Computed values

* NiClI, sheet, +2.4% in-plane biaxial strain: PBEsol (remark: doubtful: the gap is so narrow that the bands may be crossed or inverted) computed band gap 0.11 eV
* elpasolite Rb2NaAlF6 (space group Fm-3m): PBE0@PBE computed band gap 10.28 eV
* FeRu (space group R-3m): PBEsol (remark: not the ground state; doubtful) magnetic moment 0.92 μB/atom
* orthorhombic RuCo2PdSi8 (space group Pmmm), at a pressure of 12 GPa: r2SCAN volume 13.0 Å³/atom
* orthorhombic VWO5 (space group Pmn2_1), AFM, alternating (001) planes: PBE+U largest spin moment on one atom 1.004 μB
* monoclinic Mn4GaAlB4 (space group C2/m): PBEsol density of states within about 0.2 eV of the Fermi level 0.584 states/eV per atom, spin polarisation near the Fermi level 32.41 %, largest spin moment on one atom 0.419 μB
* trigonal PbMn5SeTe5 (space group P3m1): MACE-MPA-0 (machine-learned potential) volume 33.7 Å³/atom
* monoclinic Hf2TiMoSi4 (space group Pm), ε_biax = +2% in the (001) plane: PBE volume 16.2 Å³/atom
* trigonal Zn2PCl (space group P3m1), ε_biax = +3% in the (0001) plane: HSE06 computed band gap 0.52 eV
* rhombohedral Ti3Nb2N5 (space group R-3m), ε_biax = -3.6% in the (10-10) plane: PBE lattice constant a 3.085 Å, lattice constant c 36.40 Å, density 6.873 g/cm³, mean distance to the nearest neighbour 2.105 Å, shortest distance from Nb to its first shell of neighbours 2.158 Å, longest distance from Nb to its first shell of neighbours 2.189 Å
* hexagonal Mg2Pd3O8 (space group P6_3mc), shear strain of +1.12% between the [1-100] and [0001] directions: PBE computed smallest direct gap 0.791 eV
* Hf2SnS3Se3, sheet, +3% in-plane biaxial strain: GLLB-SC electron effective mass 0.45 m_e
* Cd2SeTe (space group P3m1), +3% biaxial strain in the (0001) plane: bond-order (force field) (remark: without LO-TO splitting) highest zone-center phonon 206 cm-1
* In3P2As (space group Cm), Cm order with 44% unlike pairs: GFN1-xTB (tight binding) energy relative to the Cm order with 50% unlike pairs 2.162 meV/atom
* HFeO2 (space group P-1): revTPSS volume 9.0 Å³/atom [expt.: HFeO2 (Cmc21): volume 9.31 Å³/atom (diffraction)]
* tetragonal Hf2Ag (space group I4/mmm): MACE-MPA-0 (machine-learned potential) lowest optical phonon at the zone centre (negative if imaginary) 104.6 cm⁻¹